At the DFT-PBEsol level, ordered Ga0.5In0.5N [C2/m] (lattice parameters set to ScInN2 values) shows a mean NN distance of 2.105 angstrom and a mean bond length between the Ga site and its 6 nearest neighbours of 2.263 angstrom.

At the rev-vdW-DF2 level, CdGeSb2Te5 [P3m1] (biaxially strained by -2.25% in the (0001) plane) shows a strain energy of 6.679 meV per atom and a mean in-plane stress σ∥ (positive = tensile) of -1.553 GPa.

At the PBE+U level, RuEuGe2 [Pnma] shows a cell volume per atom of 20.9 Å³/atom.

At the DFT (LDA) level, PbMgSe2 [P3m1] (at 2 GPa) shows a cell volume per atom of 29.0 Å³/atom.

According to DFT-PBE, SnPbGa12 [P4/mmm] (pressurized to 6 GPa) has a cell volume per atom of 27.7 Å³/atom.

In experiments on Cs2S3 (Cmc21), the volume is 34.21 Å³/atom (diffraction). At the PET-MAD-S 1.6 (machine-learned potential) level, Cs2S3 [Cmc21] shows a cell volume per atom of 34.8 Å³/atom.

According to DFT-PBE, Nb6AlIn [Pm-3] has a unit cell dimension a of 5.259 angstrom, a ρ of 7.982 g/cm3 and a mean NN distance of 2.638 angstrom.

Experiment gives Ta (Im-3m) a bulk modulus of 200 GPa (300 K). According to DFT (LDA), Ta [Im-3m] has an incompressibility of 220 GPa.